* CdCl2-type NiI2: LDA+U (remark: not the ground state) largest local spin magnetic moment μ_spin 1.409 Bohr magnetons [experimental value: ordered moment 1.6 μB (for Ni, at 4.2 K)]
* ordered BaZr0.5Ti0.5O3 (P4/mmm, no. 123), at the lattice parameters of Sr2ZrTiO6: DFT-PBE (remark: without LO-TO splitting) top zone-centre optical mode 779 cm^-1
* ordered PbS0.75Se0.25 (R-3m, no. 166): PBE0 computed Eg^dir 1.469 eV
* In3ScAl2N6 (P31m, no. 157), -2.4% axial strain in the [11-20] direction: AM05 computed VBM–CBM gap 1.16 eV
* ordered Ga0.6Al0.4As0.8Sb0.2 (R3m, no. 160): DFT-PBE (remark: doubtful) c44 33.03 GPa, VRH Poisson's ratio 0.288, Vickers hardness predicted by an empirical model 4.391 GPa, longitudinal wave speed cL in a polycrystal 4.625 km/s, shear sound speed (polycrystalline) 2.522 km/s, θD from the mean sound velocity 286.9 K
* Cu2ReBr6, sheet: DFT-PBEsol magnetic moment 0.33 μB per atom
* MgCo6Si4Ge2 (P3m1): DFT-PBEsol unit-cell parameter a 4.896 Å, lattice parameter c 7.465 Å, ρ_calc 6.810 g/cc, average distance from each atom to its closest neighbor 2.350 Å, shortest bond length from Ge to its first coordination sphere 2.366 Å, distance from Ge to its farthest first-shell neighbor 2.558 Å
* CrF3 (R-3c, no. 167): DFT-PBE largest local spin magnetic moment μ_spin 2.838 Bohr magnetons [experimental value: ordered moment 3 μB (for Cr, 4.2 K)]